DFT (r2SCAN) predicts that AuTa₂ in No. 129 has a calculated density of 17.49 g/cm³, a mean NN distance of 2.827 Å, a lattice parameter a of 3.358 Å, a unit-cell parameter c of 9.409 Å and a mean distance between the gold site and the 14 closest atoms of 3.021 Å.

hybrid DFT (HSE06) predicts that Rb₄IBr₃F₄ in No. 38 has a calculated density of 3.792 g/cm³, a mean NN distance of 2.579 Å, a lattice parameter a of 5.808 Å, a b lattice parameter of 5.823 Å, a unit-cell parameter c of 20.32 Å and an average distance d_avg from Br to the 2 nearest atoms of 2.516 Å.

DFT (r2SCAN) gives CdCa₂P₂ in No. 156 a calculated density of 3.471 g/cm³, a mean NN distance of 2.784 Å, a lattice parameter a of 4.450 Å, a unit-cell parameter c of 7.101 Å and an average distance from the Ca site to its first coordination shell of 3.012 Å.

hybrid DFT (HSE06) predicts that BiLi₂Rb in No. 59 has a calculated density of 4.103 g/cm³, a mean NN distance of 3.039 Å, a lattice parameter a of 4.874 Å, a b lattice parameter of 7.450 Å, a unit-cell parameter c of 6.874 Å and a mean distance between the rubidium site and the 12 closest atoms of 3.889 Å.

DFT (r2SCAN) gives InTlKBr₃ in No. 44 a calculated density of 4.514 g/cm³, a mean NN distance of 3.299 Å, an average distance d_avg from Tl to the 6 nearest atoms of 3.342 Å and an average distance d_avg from In to the 6 nearest atoms of 3.329 Å.

hybrid DFT (HSE06) predicts that AlSc₂Y₃N₆ in No. 123 has a calculated density of 5.102 g/cm³, a mean NN distance of 2.266 Å, a lattice parameter a of 3.310 Å, a unit-cell parameter c of 13.89 Å and a mean distance between the aluminum site and the 6 closest atoms of 2.284 Å.

DFT (PBEsol) predicts that InRu₂Cr in No. 166 (remark: not the ground state) has a calculated density of 10.62 g/cm³, a mean NN distance of 2.653 Å, a lattice parameter a of 4.332 Å, a unit-cell parameter c of 10.66 Å and a mean distance between the indium site and the 8 closest atoms of 2.656 Å.

DFT (r2SCAN) predicts that In3Al3PN5 in P3m1 has a calculated density of 5.120 g/cm³, a mean NN distance of 2.024 Å, a lattice parameter a of 3.379 Å, a unit-cell parameter c of 17.27 Å and a mean distance between the nitrogen site and the 4 closest atoms of 2.057 Å.

DFT (r2SCAN) predicts that Mo₂HfO in No. 65 has a calculated density of 11.05 g/cm³, a mean NN distance of 2.202 Å, a lattice parameter a of 4.446 Å, a b lattice parameter of 8.995 Å, a unit-cell parameter c of 2.903 Å and a mean distance between the molybdenum site and the 2 closest atoms of 2.195 Å.

hybrid DFT (HSE06) gives ScRhTe in F-43m (+1.5% biaxial strain in the (001) plane) a calculated density of 7.361 g/cm³, a mean NN distance of 2.723 Å, a minimum first-shell distance around Rh of 2.723 Å, a distance from rhodium to the furthest atom in its first coordination sphere of 2.723 Å and a strain component in the direction normal to (001) of -1.338 %.

DFT (r2SCAN) predicts that NiPt₂Ti in No. 139 has a calculated density of 14.76 g/cm³, a mean NN distance of 2.692 Å, a lattice parameter a of 3.855 Å, a unit-cell parameter c of 7.520 Å and a mean distance between the titanium site and the 12 closest atoms of 2.703 Å.

DFT (r2SCAN) gives Zn₃CuBa in No. 107 a calculated density of 6.277 g/cm³, a mean NN distance of 2.720 Å, a lattice parameter a of 4.379 Å and a mean distance between the copper site and the 5 closest atoms of 2.586 Å.

DFT (r2SCAN) gives SnCuBaGe₂ in No. 107 a calculated density of 6.641 g/cm³, a mean NN distance of 2.761 Å, a lattice parameter a of 4.714 Å, a unit-cell parameter c of 10.46 Å, an average distance between each Sn atom and its closest neighbour of 2.709 Å and an average distance between each Ge atom and its closest neighbour of 2.546 Å.

DFT (r2SCAN) predicts that GaInCd₂Ag₄ in No. 65 has a calculated density of 9.341 g/cm³, a mean NN distance of 2.912 Å, a lattice parameter a of 6.247 Å, a unit-cell parameter c of 6.236 Å and a mean distance between the cadmium site and the 12 closest atoms of 2.990 Å.

r2SCAN+D3(BJ) predicts that Y₂Cl₂I₃Br in No. 1 has a calculated density of 3.775 g/cm³, a mean NN distance of 2.806 Å, a lattice parameter a of 7.081 Å, a b lattice parameter of 7.221 Å, a unit-cell parameter c of 7.254 Å and a mean distance between the yttrium site and the 6 closest atoms of 2.862 Å.

DFT (r2SCAN) predicts that InTa₂ in No. 139 has a calculated density of 13.79 g/cm³, a mean NN distance of 2.864 Å, a lattice parameter a of 3.491 Å, a unit-cell parameter c of 9.420 Å and a mean distance between the tantalum site and the 4 closest atoms of 2.798 Å.

DFT (r2SCAN) predicts that Al₂GaAs₃ in No. 36 has a calculated density of 4.221 g/cm³, a mean NN distance of 2.454 Å, a lattice parameter a of 4.003 Å, a b lattice parameter of 20.79 Å, a unit-cell parameter c of 6.590 Å and a mean distance between the arsenic site and the 4 closest atoms of 2.457 Å.

hybrid DFT (HSE06) predicts that VCs₂I₃F in No. 71 has a calculated density of 4.522 g/cm³, a mean NN distance of 2.952 Å, a lattice parameter a of 4.307 Å, a b lattice parameter of 6.169 Å, a unit-cell parameter c of 19.81 Å and a mean distance between the cesium site and the 7 closest atoms of 3.777 Å.

DFT (r2SCAN) predicts that YNaS₂ in No. 166 has a calculated density of 3.236 g/cm³, a mean NN distance of 2.789 Å, a lattice parameter a of 3.973 Å, a unit-cell parameter c of 19.82 Å and a mean distance between the sodium site and the 6 closest atoms of 2.910 Å. As measured, it has a = 3.96 Å (X-ray diffraction).

DFT (r2SCAN) gives CdVO3 in Cmcm a calculated density of 4.345 g/cm³, a mean NN distance of 1.862 Å, a lattice parameter a of 5.520 Å, a b lattice parameter of 11.04 Å, a unit-cell parameter c of 5.304 Å and a mean distance between the cadmium site and the 5 closest atoms of 2.246 Å.

hybrid DFT (HSE06) predicts that ZnAs₂ in No. 33 has a calculated density of 5.027 g/cm³, a mean NN distance of 2.424 Å, a lattice parameter a of 9.758 Å, a b lattice parameter of 5.418 Å, a unit-cell parameter c of 5.379 Å and a mean distance between the arsenic site and the 4 closest atoms of 2.455 Å. As measured, ZnAs2 (P21/c) has a density of 5.08 g/cm³.

hybrid DFT (HSE06) predicts that ZnCs₂GeTe₄ in No. 121 has a calculated density of 4.950 g/cm³, a mean NN distance of 2.876 Å, a lattice parameter a of 9.204 Å, a unit-cell parameter c of 7.240 Å and a mean distance between the germanium site and the 4 closest atoms of 2.608 Å.

rVV10 gives C₂F₄S₂ in No. 14 a calculated density of 2.265 g/cm³, a mean NN distance of 1.488 Å, a conventional unit cell angle β of 97.30 deg and an average distance from the F site to its first coordination shell of 1.374 Å.

hybrid DFT (HSE06) predicts that CuK₂F₂Br₂ in No. 12 has a calculated density of 3.472 g/cm³, a mean NN distance of 2.331 Å, a lattice parameter a of 12.48 Å, a b lattice parameter of 4.047 Å, a unit-cell parameter c of 7.505 Å and a conventional unit cell angle β of 121.0 deg.